Computed values

crystal, space group, system, theory, remark, top zone-centre optical mode [cm⁻¹], lab value
Rb6ScAlO6, Cm, -, SevenNet-l3i5 (machine-learned potential), without LO-TO splitting, 668, -
LaYRh6Al4, P6/mmm, -, rev-vdW-DF2, without LO-TO splitting, 424, -
MnFe3, P2/m, -, MEAM (force field), without LO-TO splitting, 272, -
MgZnPI, P3m1, (0001)-plane biaxial strain: +0.8%, PET-OMat-S (machine-learned potential), without LO-TO splitting, 358, -
AgBiAsI, R3m, -, MACE-MPA-0+D3(BJ) (machine-learned potential), without LO-TO splitting, 150, -
Mo2Ir, Fm-3m, on the lattice of Mo2Co, DFT-LDA, without LO-TO splitting, 287, -
rock salt barium oxide, Fm-3m, pressurized to 1 GPa, rigid-ion Morse (force field), without LO-TO splitting, 282, BaO (Fm-3m) at ambient pressure: highest zone-centre phonon = 146 cm⁻¹ (infrared TO mode)
NbZr2Al3N6, P3m1, -, MACE-MPA-0 (machine-learned potential), without LO-TO splitting, 666, -
Al3Te4, Fd-3m, -, DFT (PBEsol), without LO-TO splitting, 311, -
GaBNP, P-6m2, in the AlBNP lattice, PBE+D3, without LO-TO splitting, 1024, -
L12 FeNi3, -, -, PET-OMat-S (machine-learned potential), without LO-TO splitting, 278, -
alpha-scandium, -, -, DFT (PBE), without LO-TO splitting, 228, highest zone-centre phonon = 230.5 cm⁻¹ (inelastic neutron scattering)
Ca2ZnP2, I4/mmm, -, DFT (PBEsol), without LO-TO splitting, 420, -
θ-aluminum oxide, -, +1% [001] uniaxial strain, DFT (PBEsol), without LO-TO splitting, 808, "unstrained Al2O3 (corundum, R-3c): highest zone-centre phonon = 751 cm⁻¹ (ceramic, Raman backscattering)"
ordered AlSe0.5S0.5, -, "two-dimensional (2D) nanosheet, in-plane εxx = εyy = +1%", r2SCAN meta-GGA, without LO-TO splitting, 474, -
CuZnSTe, R3m, -, MACE-MPA-0 (machine-learned potential), without LO-TO splitting, 266, -
Zr2CB, P4/mmm, -, DFT (PBEsol), without LO-TO splitting, 559, -
TiSi2O6, C2, +1.5% biaxial strain in the (001) plane, DFT (PBE), without LO-TO splitting, 1092, -
Cs2AgAlCl6, Fm-3m, -, DFT (PBEsol), without LO-TO splitting, 315, -
CsCl-type HfOs, -, -, PET-OMat-S (machine-learned potential), without LO-TO splitting, 145, -
SnSiGe2, P3m1, +1% biaxial strain in the (0001) plane, DFT-LDA, without LO-TO splitting, 352, -
GeSe2 (germanium diselenide), I-42d, +4.5% [001] uniaxial strain, DFT (PBEsol), without LO-TO splitting, 279, -
CuAu-I ordered In0.5Ga0.5As, -, (001)-plane biaxial strain: -0.8%, DFT (PBEsol), without LO-TO splitting, 242, -
ordered GeHf0.5Ti0.5O3, Pmm2, -, DFT (PBE), without LO-TO splitting, 808, -
Co3PtSi4, R3, -, SevenNet-l3i5 (machine-learned potential), without LO-TO splitting, 388, -
ordered Sn0.375Si0.625, P-43m, -1.2% [111] uniaxial strain, DFT (PBEsol), without LO-TO splitting, 433, -
SnSe2, -, "sheet, +2.4% biaxial strain in its plane", SevenNet-l3i5 (machine-learned potential), without LO-TO splitting, 185, -
BiScO3 (bismuth scandate), P4mm, pressurized to 5 GPa, r2SCAN meta-GGA, without LO-TO splitting, 652, -
BaTi2HfO6, P4/mmm, -, PET-OMat-S (machine-learned potential), without LO-TO splitting, 820, -
ordered Sn0.5Ge0.5O2, Cmmm, "uniaxial [001] strain of +3%, laterally clamped", PET-MAD-S 1.6 (machine-learned potential), without LO-TO splitting, 770, -
Ga2AlSb3, Imm2, -, PET-OMat-S (machine-learned potential), without LO-TO splitting, 306, -
PbZr3O4F6, Fm-3m, pressurized to 12 GPa, DFT (PBEsol), without LO-TO splitting, 693, -